BaAlSnH (space group P3m1) by HSE06 → calculated least direct gap 1.63 eV, density 4.85 g/cm³
LaCrSe2Cl (space group Cmcm) by r2SCAN → density 5.31 g/cm³, energy above competing phases 101 meV/atom, cohesive energy 4.47 eV/atom
KNi$_{2}$Be$_{4}$As$_{2}$ (space group P4/mmm) by PBEsol → formation energy -0.3 eV/atom
CoFeCl$_{6}$ (space group P2/m) by r2SCAN+rVV10 → net magnetic moment 0.0 μB/atom
BaPd$_{2}$Pb$_{2}$ (space group C2/m) by r2SCAN → formation energy -0.6 eV/atom
C14 Nb$_{2}$Ni$_{3}$Si by r2SCAN → net magnetic moment 0.5 μB/atom
Cs2BeMn2Se4 (space group P42/mcm) by r2SCAN+rVV10 → net magnetic moment 0.0 μB/atom
BaKF3 (space group R3c) by r2SCAN → formation energy -3.6 eV/atom
Mn$_{3}$Fe$_{2}$F$_{12}$ (space group P2/c) by r2SCAN+U → volume 12 Å³/atom
manganese metagermanate (space group R3c) by r2SCAN+U → density 5.89 g/cm³, energy above competing phases 90 meV/atom; vs measured: MnGeO3 (orthopyroxene, Pbca): density = 4.777 g/cm³ (calculated from lattice constants, X-ray diffraction)
CuZrCl$_{6}$ (space group C2) by r2SCAN+rVV10 → largest atomic moment 0.58 μB, magnetisation 0.00 T, lead of parallel spins over the best other order -2 meV per magnetic atom
Te4O11F2 (space group C2) by r2SCAN → density 6.20 g/cm³, energy above competing phases 37 meV/atom, cohesive energy 3.54 eV/atom
BaAu$_{2}$Te$_{2}$ (space group Pnma) by r2SCAN+rVV10 → volume 29 Å³/atom
Rb2CuScF6 (space group Fm-3m) by r2SCAN+rVV10 → net magnetic moment 0.0 μB/atom
CsGaS2-mC16 (space group C2/c) by HSE06 → calculated band gap 4.3 eV
RuI3 (space group Pmmn), no spin by r2SCAN+rVV10 → formation energy -0.1 eV/atom; vs measured: RuI3 (phase not stated): formation enthalpy = -65.7 kJ/mol (298 K)
uranium(IV) oxide (space group Cmce) by r2SCAN+U → net magnetic moment 0.0 μB/atom
AlB2-type TaB2 (space group P6/mmm), no spin by PBE → density 12.17 g/cm³, cohesive energy 7.53 eV/atom, states at Fermi level 0.33 per eV per atom; vs measured: TaB2 (P6/mmm): density = 12.58 g/cm³, cohesive energy = 502.9 kcal/mol (derived from formation enthalpy at 298 K)
Sc$_{2}$Ni$_{3}$Ge (space group P6$_{3}$/mmc) by r2SCAN → net magnetic moment 0.0 μB/atom
RaBaHf$_{2}$O$_{6}$ (space group Fm-3m) by r2SCAN → volume 15 Å³/atom
CaRh$_{4}$P$_{2}$ (space group Cmmm) by r2SCAN+rVV10 → density 8.10 g/cm³, energy above competing phases 89 meV/atom, cohesive energy 5.48 eV/atom, states at Fermi level 0.61 per eV per atom
Sr$_{3}$Zn$_{2}$O$_{4}$I$_{2}$ (space group I4/mmm) by HSE06 → calculated least direct gap 2.96 eV
Fe$_{3}$Al$_{2}$Ge$_{3}$ (space group P-4n2) by LDA → volume 13 Å³/atom
RbMnFeS$_{3}$ (space group C2/m) by r2SCAN+rVV10 → formation energy -1.0 eV/atom
KLi$_{2}$NbO$_{4}$ (space group Cc) by r2SCANh → formation energy -2.5 eV/atom
Ba$_{2}$PdCu$_{3}$ (space group P6/mmm) by r2SCAN → volume 25 Å³/atom
Al$_{2}$BiAs (space group I-42d) by r2SCAN+rVV10 → net magnetic moment 0.0 μB/atom
RbSn (space group C2/c) by PBE → volume 46 Å³/atom; vs measured: RbSn (I41/acd): volume = 41.50 Å³/atom (295 K, diffraction)
K$_{4}$PtTe$_{4}$ (space group Pmmm) by optB86b-vdW → net magnetic moment 0.0 μB/atom
BaRu$_{2}$O$_{6}$ (space group Fm-3m) by r2SCAN → net magnetic moment 0.0 μB/atom
NaFe(SO4)F (space group C2/c) by r2SCAN → largest atomic moment 3.35 μB, magnetisation 0.00 T, lead of parallel spins over the best other order -33 meV per magnetic atom
RbTaWO$_{6}$ (space group Ima2), temperature: 1200 by PET-MAD, by heating in classical dynamics → temperature of its mean structure's first change of symmetry in dynamics under a universal potential 1012 K